Calculated properties

Compound  Symmetry  Case  Theory  Remark  Result  experiment
Ti2NbSn  P42/mmc  at the lattice parameters of Ti2VSn  r²SCAN+rVV10  -  mean density of states in a window of roughly ±0.4 eV centred on EF 1.301 states/eV per atom  -
MgSc3Pt2  P4/mmm  -  HSE12s  -  calculated bandgap 0.00 eV  -
ScZr2Au3Al3  Amm2  biaxial ε∥ = +1%, (001) plane  PBEsol  -  calculated bandgap 0.00 eV  -
Cd2Y3  P4/mmm  6 GPa  OFR2  -  mean atomic volume 24.5 Å3/atom  -
In3Te4  R-3m  -3% uniaxial strain along [0001]  r²SCAN+D3(BJ)  -  unit-cell edge length a 4.296 Å; c 40.01 Å; D_calc 6.661 g/cc; average nearest-neighbor distance 2.933 Å; shortest In–neighbor distance in the first coordination shell 2.866 Å; d_max from In to its first coordination shell 3.198 Å  unstrained In3Te4 (hR7, R-3m): a = 4.27, c = 40.9 Å
Hf2RePt  P4/mmm  -  LDA  -  mean atomic volume 16.9 Å3/atom  -
CoCu3Pt4  P4/mmm  -  r2SCAN  -  ΔHf -0.17 eV atom⁻¹  -
ordered Hg0.5Cd0.5S0.5Te0.5  R3m  biaxial ε∥ = +1%, (0001) plane  SG4  -  mean atomic volume 30.0 Å3/atom  -
MgLiCuSnSTe3  P1  -  rSCAN  doubtful  me* 0.20 m_0  -
In3PAs2  P-3m1  -  PBEsol  -  calculated bandgap 0.00 eV  In3PAs2 (alloy, F-43m): band gap = 0.7 eV (0 K, transmission edge and photoluminescence)
Y2NiAl4Si2  I4/mmm  -  HSE06  -  mean density of states in a window of roughly ±0.2 eV centred on EF 0.281 states/eV per atom  -
TiMoSi2C4  P3m1  -  MACE-MPA-0 (machine-learned potential)  -  mean atomic volume 11.7 Å3/atom  -
Mo3Au5  Cmmm  6 GPa  r²SCAN+rVV10  -  calculated bandgap 0.00 eV  -
D1a WNi4  -  -  r2SCAN  -  bulk modulus K 262 GPa  -
BaSrIn2  R3m  -  PBEsol  -  ΔHf -0.35 eV atom⁻¹  -
Au6Si  R-3m  -  PBEsol  -  mean density of states in a window of roughly ±0.2 eV centred on EF 0.289 states/eV per atom  -